According to LDA, ordered SnS1.25Te0.75 (space group Cm, monoclinic) (under biaxial strain of +3% in the (100) plane) has an electronic density of states near the Fermi level (within about 0.4 eV) of 0.265 states/eV per atom.

According to PBE, gallium scandium aluminum oxide (Ga2ScAlO6) (space group P4/mmm, tetragonal) has a formation energy of -1.48 eV/atom.

At the PBE level, WTaNbC3 (space group P3m1) shows an atomic volume of 11.0 Å^3/atom.

Measurements on unstrained RbH (Fm-3m) find an optical gap of 4.91 eV (at an unstated temperature, by optical transmission). According to GW (G0W0 from PBE), NaCl-type rubidium hydride (under biaxial strain of -3% in the (001) plane) has a computed energy band gap of 5.20 eV.

According to PET-MAD-S 1.6 (machine-learned potential), scandium yttrium nitride (Sc4YN5) (space group C2/m, monoclinic) has a lowest zone-centre optic mode frequency (negative when imaginary) of 175.5 1/cm.

According to PBEsol, InAlO3 (space group P63/mmc) has a formation energy of -2.38 eV/atom.

According to PBEsol, H2HgGeO4 (space group Pmc21) has a conduction-band effective mass of 0.23 m₀.

At the PBEsol level, ordered In0.5Al0.5Sb (space group P3m1, trigonal) shows a computed energy band gap of 0.47 eV.

According to PBE, strontium lead titanium oxide (SrPbTi2O6) (space group Pmm2, orthorhombic) (under biaxial strain of -0.75% in the (010) plane) (remark: doubtful) has a harmonic mean of the directional hole effective masses of 0.884 m₀.

At the LDA level, SnGeTe2 (space group Cm) shows a lowest zone-centre optic mode frequency (negative when imaginary) of 40.50 1/cm.

According to SevenNet-0 (machine-learned potential), HfNb5N6 (space group C2/m) (-0.75% uniaxial strain along [100]) has an atomic volume of 11.1 Å^3/atom.

At the PET-OMat-S (machine-learned potential) level, Sc2CS (space group P3m1, trigonal) (under biaxial strain of -1.5% in the (0001) plane) shows an atomic volume of 19.8 Å^3/atom.

At the PBE level, Fe2P-type palladium silicide (at a pressure of 2.5 GPa) shows an electronic density of states near the Fermi level (within about 0.2 eV) of 0.232 states/eV per atom.

At the PBEsol level, In5Al3P7As (space group Cm, monoclinic) shows a computed E_g^dir of 1.179 eV.

At the PBEsol level, silver gallium hafnium oxide (AgGaHf2O6) (space group P4/mmm, tetragonal) (at the lattice parameters of AgGaTi2O6) shows a mean nearest-neighbour distance of 2.048 Å and a ⟨d⟩ from the Hf site to its 6 NNs of 1.938 Å.

At the SevenNet-l3i5 (machine-learned potential) level, intermetallic Ti3Ni2Al4 (space group C222, orthorhombic) shows an atomic volume of 15.2 Å^3/atom.